Simulation summary

Formula; Symmetry; System; Functional; Result; experimental value
MnPdP (100) surface; P4/nmm; 3.6-Å-thick slab; DFT-PBEsol; work function 4.3 eV; -
A15 trivanadium silicide; Pm-3n; -; r2SCAN+SOC; volume 13 Å³ per atom; volume 13.24 Å³/atom (diffraction)